First-principles data

- Ba1 Se4 Ti1 Zn1 (#125): MACE-MPA-0 (machine-learned potential) volume 31 Å³/atom
- Y3LuSi4 (Cm): DFT (r2SCAN) volume 21 Å³/atom
- Ga2 S1 Se2 (#8): hybrid DFT (HSE06) volume 24 Å³/atom
- Fe5As (Cmmm): DFT-PBEsol volume 11 Å³/atom
- Nb1 Si3 Ta3 (#63): DFT (r2SCAN) volume 16 Å³/atom
- Co3 Fe1 (#164): DFT-PBEsol volume 10 Å³/atom
- Cs3 H3 K1 Na2 P3 (#146): PET-MAD-S 1.6+D3(BJ) (machine-learned potential) volume 27 Å³/atom
- ordered Ta1.75Nb0.25Au (#107): DFT (r2SCAN) volume 18 Å³/atom
- TaNb4Mn5 (P4/mmm): DFT (r2SCAN) volume 14 Å³/atom
- LiAuC2 (P-6m2): hybrid DFT (HSE06) volume 17 Å³/atom
- HgSe (C2): rev-vdW-DF2 volume 26 Å³/atom; vs measured: HgSe (F-43m): volume = 27.98 Å³/atom (diffraction)
- L12 FePd3 (#221): DFT (r2SCAN) volume 14 Å³/atom
- Cu3 In1 O2 (#64): DFT-PBEsol volume 16 Å³/atom
- Co3 Fe1 Ni3 (#160): DFT (r2SCAN) volume 11 Å³/atom
- Fe1 Ge2 (#140): DFT (r2SCAN) volume 14 Å³/atom
- Cl5 Cs1 K1 Ni1 (#44): DFT (r2SCAN) volume 31 Å³/atom
- Au1 Pt1 Ti1 (#107): DFT-PBEsol volume 16 Å³/atom
- Zr2ZnIn (Pmmm): WC volume 20 Å³/atom
- As1 Pd2 Te1 (#187): r²SCAN+SOC volume 20 Å³/atom
- AlYO3 (C2/m): DFT-PBEsol volume 12 Å³/atom; vs measured: AlYO3 (P63/mmc): volume = 12.34 Å³/atom (diffraction)
- Ti5Ru7 (P-3m1): DFT (r2SCAN) volume 15 Å³/atom
- Ga1 Sb1 (#136): DFT-PBEsol volume 30 Å³/atom
- Ge3 Hf1 O8 (#3): DFT (r2SCAN) volume 10 Å³/atom
- ZrNbGa (P4/nmm): DFT (r2SCAN) volume 19 Å³/atom